DFT results

* tetragonal O$_3$W [P4/ncc, tetragonal], +3% uniaxial strain along [110], other dimensions held: HSE06 (remark: doubtful) calculated direct band gap 1.718 eV, total energy per atom referenced to zero strain 15.60 meV per atom, uniaxial stress (tension positive) 13.19 GPa; vs measured: unstrained O3W (P21/c): smallest direct gap = 3.5 eV (direct optical gap, photoelectrochemical)
* B$_3$N$_2$P [I$\bar{4}$m2, tetragonal], -2.4% uniaxial strain along [110], other dimensions held: MS2 calculated direct band gap 2.010 eV
* vacancy-ordered double perovskite Br$_6$Cs$_2$Hf: LAK calculated direct band gap 3.782 eV
* AuGeSc [F$\bar{4}$3m, cubic]: GW (G₀W₀@HSE06) calculated direct band gap 1.212 eV
* O$_8$Si$_3$W [Immm, orthorhombic]: HSE12 calculated direct band gap 2.030 eV
* K2NaH2F [Cm], -2.4% biaxial strain in the (001) plane: HSE06 calculated direct band gap 4.657 eV
* C$_2$GeSi [P$\bar{6}$m2, hexagonal]: DD-RSH-CAM calculated direct band gap 2.473 eV
* Pb2MgSnTe4 [R3m]: sX-LDA calculated direct band gap 0.741 eV
* S$_2$SeZn$_3$ [R3m, rhombohedral], +4.5% biaxial strain in the (0001) plane: DSH calculated direct band gap 3.053 eV
* cubic NO2 [Im-3]: B3LYP calculated direct band gap 4.735 eV
* MgGeN2 [R-3m], +3% biaxial strain in the (10-10) plane, other dimensions held: HSE06 calculated direct band gap 3.766 eV; vs measured: MgGeN2 (Pna21): band gap = 4.28 eV (film, optical transmittance)
* Be$_3$S$_2$Se$_2$Zn [R3m, rhombohedral], -4.5% biaxial strain in the (0001) plane, other dimensions held: B1WC calculated direct band gap 3.385 eV
* BrCl [Cmcm, orthorhombic]: rVV10 (remark: doubtful: it relaxed to a cell whose proportions differ from the given one's by over 8%) calculated direct band gap 1.579 eV
* Ga$_2$SSi [I$\bar{4}$2d, tetragonal], -1% uniaxial strain along [100]: r²SCAN+D4 calculated direct band gap 1.959 eV
* BaN$_2$Se$_4$SrTa$_2$ [I4mm, tetragonal]: HISS calculated direct band gap 1.031 eV
* half-Heusler LiMgSb: GLLB-SC calculated direct band gap 3.052 eV